beta-PbO2 (P42/mnm): theory against experiment

### Band gap
| source | value | notes |
|---|---|---|
| DFT-PBE | 0.00 eV | calculated |
| N12 | 0.00 eV | calculated |
| r2SCAN+D3 | 0.00 eV | calculated |
| revTPSS | 0.00 eV | calculated |
| SOGGA | 0.00 eV | calculated |
| r2SCAN+rVV10 | 0.00 eV | calculated |
| AM05 | 0.00 eV | calculated |
| PBE0 | 0.85 eV | calculated |
| vdW-DF-C09 | 0.00 eV | calculated |
| DFT-HSE06 | 0.27 eV | calculated |
| DFT-PBEsol | 0.00 eV | calculated |
| WC | 0.00 eV | calculated |
| LAK | 0.00 eV | calculated |
| HSEsol | 0.00 eV | calculated |
| expt. | 1.7 eV | optical gap, β |

### Volume
| source | value | notes |
|---|---|---|
| SOGGA | 14.11 Å³/atom | calculated |
| HSEsol | 13.52 Å³/atom | calculated |
| rSCAN | 14.21 Å³/atom | calculated |
| PET-OMATPES (a learned potential that was trained on r2SCAN), at its own relaxed structure and not DFT's | 14.18 Å³/atom | calculated |
| DFT (LDA) | 13.77 Å³/atom | calculated |
| revTPSS | 14.45 Å³/atom | calculated |
| DFT-PBEsol | 14.22 Å³/atom | calculated |
| HSE12s | 13.53 Å³/atom | calculated |
| DFT-PBE | 14.83 Å³/atom | calculated |
| DFT-r2SCAN | 14.16 Å³/atom | calculated |
| AM05 | 14.32 Å³/atom | calculated |
| PBE0 | 13.85 Å³/atom | calculated |
| B3LYP | 14.42 Å³/atom | calculated |
| vdW-DF3-opt1 | 14.4 Å³/atom | calculated |
| expt. | 13.88 Å³/atom | diffraction |
| expt. | 13.88 Å³/atom | diffraction |

### Formation energy
| source | value | notes |
|---|---|---|
| vdW-DF2 | -0.962 eV/atom | calculated |
| LAK | -1.024 eV/atom | calculated |
| DFT-PBEsol | -0.875 eV/atom | calculated |
| revTPSS | -0.819 eV/atom | calculated |
| DFT-r2SCAN | -0.964 eV/atom | calculated |
| HSEsol | -0.829 eV/atom | calculated |
| DFT-HSE06 | -0.747 eV/atom | calculated |
| DFT-PBE | -0.792 eV/atom | calculated |
| SevenNet-l3i5 (machine-learned potential) | -0.826 eV/atom | calculated |
| DFT (LDA) | -1.153 eV/atom | calculated |
| PET-OMATPES (a learned potential that was trained on r2SCAN), at its own relaxed structure and not DFT's | -0.945 eV/atom | calculated |
| r2SCAN+rVV10 | -1.026 eV/atom | calculated |
| SevenNet-0 (machine-learned potential) | -0.864 eV/atom | calculated |
| PBE0 | -0.77 eV/atom | calculated |
| expt. | -277 kJ/mol, or -0.957 eV/atom | formation enthalpy, rutile, 298 K |
| expt. | -276.6 kJ/mol, or -0.9556 eV/atom | formation enthalpy, tetragonal, 293 K |